Computed values

PET-MAD-S 1.6 (machine-learned potential) predicts that SiGe (space group P3m1) (remark: without LO-TO splitting) has a top zone-centre optical mode of 412 1/cm. In experiments on Si0.5Ge0.5 (diamond-type random alloy, Fd-3m), the highest zone-centre phonon is 490 cm⁻¹ (film, 300 K, Raman scattering).
GGA-PBEsol gives HfPtSi (space group F-43m) (+1% uniaxial strain along [001]) an E$_{strain}$ of 0.738 meV per atom and a uniaxial tensile stress (negative in compression) of 1.424 GPa.
GGA-PBEsol gives Zr$_{2}$MoAu (space group No. 225) (+3% biaxial (001) strain at constant perpendicular cell length) a theoretical energy gap of 0.00 eV.
PET-OMat-S (machine-learned potential) predicts that Ti$_{3}$Mo$_{5}$ (space group No. 38) has a min. optical phonon freq. at Γ (imag. as negative) of 126.6 1/cm.
r²SCAN predicts that MgRh$_{5}$ (space group No. 189) (+1% (0001) biaxial strain) (remark: without LO-TO splitting) has a top zone-centre optical mode of 305 1/cm.
HSE predicts that Ta$_{2}$MoZn (space group No. 123) has an atomic volume of 16.4 Å³ per atom.
GGA-PBEsol gives BaSn$_{2}$Te$_{3}$ (space group No. 164) an atomic volume of 34.7 Å³ per atom.
GGA-PBEsol predicts that K2MgTiTe4 (space group I-42m) has a B$_{0}$ of 20 GPa.
HSE gives K$_{2}$CrH$_{5}$ (space group No. 123) a net spin moment of 0.00 μB per atom.
r²SCAN gives CaAlYZn (space group No. 99) an atomic volume of 24.1 Å³ per atom.
r²SCAN gives stannite Cu$_{2}$ZnSiTe$_{4}$ (space group No. 121) (remark: without LO-TO splitting) a top zone-centre optical mode of 347 1/cm.
DFT-LDA predicts that Co$_{8}$SiGe (space group No. 83) has a density of states N(E) averaged over approximately E$_{F}$ ± 0.4 eV of 1.419 states/eV per atom, a spin polarization near E$_{F}$ of -36.99 % and a highest spin moment of any atom of 1.121 μ_B.
HISS predicts that V4LiCuC2 (space group P-6m2) (on the lattice of V4AuCuC2) has a density of states N(E) averaged over approximately E$_{F}$ ± 0.2 eV of 0.518 states/eV per atom.
r²SCAN predicts that CaLa$_{2}$YRu (space group No. 123) has a density of states N(E) averaged over approximately E$_{F}$ ± 0.2 eV of 0.977 states/eV per atom, a Drude ħω_p (rms average over x, y and z) of 3.117 eV, an ab-plane unscreened plasma frequency of 3.165 eV, a c-axis Drude plasma frequency of 3.018 eV, a product of resistivity and electron mean free path, averaged over directions of 19.65 10⁻¹⁶ Ω m² and a product of resistivity and electron mean free path in the ab plane of 19.88 10⁻¹⁶ Ω m².
HSE predicts that ZnIn$_{3}$PTe$_{2}$Se$_{2}$ (space group No. 1) has a ΔE$_{f}$ of -0.55 eV atom⁻¹.
DFT-LDA predicts that MgS (space group No. 160) has an atomic volume of 22.4 Å³ per atom. As measured, MgS (Fm-3m) has a volume of 17.61 Å³/atom (diffraction).